compound  symmetry  case  theory  remark  result  lab value
ordered Cu2Cd0.5Hg0.5Cl4  Amm2  -  GFN1-xTB (tight binding)  -  bulk elastic modulus 16 GPa  -
AgClSrTe  P4/nmm  -  HSE06 hybrid DFT  -  atomic volume 27.1 Å^3/atom  -
FeGePb  Pbcm  -  r2SCAN meta-GGA  doubtful  energy relative to the Ima2 ordering -59.05 meV/atom  -
BaClNPb  Pmm2  -  r2SCAN meta-GGA  -  a-axis length 3.801 Å; cell parameter along the b axis 5.680 Å; lattice constant c 5.063 Å; mass per unit volume 5.985 g/cc; avg. NN distance rNN 2.614 Å; d_min(Pb–first shell) 2.324 Å  -
ordered SrPbSi0.5Ge0.5  Imma  -  MACE-MPA-0 (machine-learned potential)  -  wavenumber of the lowest-lying optical phonon at the Brillouin zone centre (negative if imaginary) 35.51 1/cm  -
BaCu2Si  R3m  -  r2SCAN+rVV10  -  formation energy from the elements -0.25 eV per atom  -
Al3CuRh2  P4/mmm  -  DFT (PBEsol)  -  elastic stiffness c33 246.2 GPa; elastic stiffness c44 114.3 GPa; νH 0.282; longitudinal wave velocity of the polycrystalline aggregate 6.390 km s⁻¹; vt (polycrystal) 3.521 km s⁻¹; θD from elastic constants 496.0 K  -
BiInO3  Pna21  +1.6% uniaxial strain along [010]  HSE06 hybrid DFT  -  calculated min. direct gap 4.257 eV  -
alpha-nitrogen (N)  -  relaxed from Pa-3  HSE06+D3  -  mass per unit volume 1.091 g/cc; avg. NN distance rNN 1.102 Å; shortest N nearest-neighbor distance 1.102 Å  density 1.03 g/cm³ (solid, corrected to 0 K)
MgNi7  Fm-3m  -  WC  -  DOS near EF (about ±0.2 eV) 1.230 states/eV per atom; spin polarization near EF -65.27 %; highest spin magnetic moment among all atomic sites 0.509 μ_B  -
rutile MoO2  P42/mnm  +0.75% biaxial strain in the (110) plane  HSE06 hybrid DFT  -  DOS near EF (about ±0.2 eV) 0.081 states/eV per atom; spin polarization near EF 100 %; highest spin magnetic moment among all atomic sites 1.407 μ_B  -
ordered Mg0.5Hg0.5Te  Pmn2_1  uniaxial strain ε = -1.5% along [010]  TPSSh  -  calculated band-gap energy 1.28 eV  -
HfMoO6Zr  Cm  -  r2SCAN meta-GGA  -  formation energy from the elements -3.18 eV per atom  -
AuS2V  R-3m  pressurized to 20 GPa  revTPSS  -  atomic volume 14.3 Å^3/atom  AuS2V (P63/mmc) at ambient pressure: volume 16.49 Å³/atom (diffraction)
Mo2N  P42/mnm  -  PBEsol+DMFT  -  largest local d moment surviving at long times in the paramagnet 0.121 μ_B; maximum equal-time d-shell moment 1.752 μ_B; quasiparticle mass enhancement 1/Z 1.156  -
O3TiZn  Pnma  constrained to the CdTiO3 lattice  r2SCAN meta-GGA  -  avg. NN distance rNN 1.967 Å; mean Zn-site bond distance (CN = 8) 2.506 Å  -